DFT results

Compound; Symmetry; Method; Average volume per atom [Å³/atom]; experiment
Nb2Ir2In; P4/mbm; PET-OMat-S (machine-learned potential); 17.8; -
MgLaCdIn; F-43m, cubic; HSE06; 26.3; -
GaP; P42/mnm; PET-MAD-S 1.6 (machine-learned potential); 21.3; GaP (F-43m): volume = 20.24 Å³/atom (diffraction)
CuNb2Sb3; P-4m2, tetragonal; PBEsol; 19.2; -